Calculated properties

According to PET-MAD-S 1.6+D3(BJ) (machine-learned potential), ordered Al₀.₂₅In₀.₅Ga₀.₂₅As [P-42m] has a mean atomic volume of 25 Å^3/atom. According to DFT (LDA), Br2 Cl1 Ge3 I6 Rb3 [Cm] has a mean atomic volume of 35 Å^3/atom. According to PBE+D3, Au2 Ba1 O4 [I4₁/a] has a mean atomic volume of 16 Å^3/atom. In experiments on Au2 Ba1 O4 (I41/a), the volume is 15.14 Å³/atom (diffraction). At the SevenNet-0+D3(BJ) (machine-learned potential) level, FeSi-type OsSi [P213] shows a mean atomic volume of 13 Å^3/atom. In experiments on it, the volume is 13.22 Å³/atom (diffraction). At the DFT-PBE level, Co1 Fe3 Ni2 [C2/m] shows a mean atomic volume of 11 Å^3/atom. According to DFT-PBEsol, ordered CuIn₀.₅Ga₀.₅W₂O₈ [C2] has a mean atomic volume of 11 Å^3/atom. According to PET-OMAD-S (machine-learned potential), ordered Mg₀.₅Cd₀.₅Al₀.₅In₁.₅S₄ [R3m] has a mean atomic volume of 22 Å^3/atom. At the DFT-r2SCAN level, ordered PbZr₀.₅Ti₀.₅O₃ [P4mm] shows a mean atomic volume of 14 Å^3/atom. According to DFT-PBEsol, half-Heusler DyPtBi has a mean atomic volume of 25 Å^3/atom. According to DFT-PBEsol, C2 Li4 O1 S5 [P1] has a mean atomic volume of 18 Å^3/atom. According to PET-MAD-S 1.6+D3(BJ) (machine-learned potential), GaAl4As5 [I-4] has a mean atomic volume of 23 Å^3/atom. According to DFT-PBE, rhombohedral Sb [R-3m] has a mean atomic volume of 32 Å^3/atom. Experimentally, it has a volume of 30.21 Å³/atom (299 K, diffraction).